EuCu4Al8 (space group I4/mmm), 151Eu Mössbauer spectrum by r2SCAN meta-GGA -> isomer shift against EuF3 (Eu) -7.0 mm/s, quadrupole coupling (Eu) 2.22 mm/s, field gradient Vzz (Eu) 1.77 ×10²¹ V/m², field gradient's asymmetry (Eu) 0.00
Fe4P6ON12 (space group I-43m) by r2SCAN meta-GGA -> nearest neighbours (P–N) 1.63 Å, nearest neighbours (Fe–O) 2.03 Å
Ge1 Li4 Ni1 O6 (space group C2, monoclinic) by r²SCAN + spin-orbit coupling -> valence spin splitting 28 meV, conduction spin splitting 0.00 meV
Ba1 Bi1 Cl1 O2 (space group Cmcm, orthorhombic) by HSE06 hybrid DFT -> calculated least direct gap 4.36 eV, calculated band gap with spin-orbit coupling 4.04 eV, calculated least direct gap with spin-orbit coupling 4.07 eV; vs observed: band gap 3.71 eV (powder, UV-vis diffuse reflectance)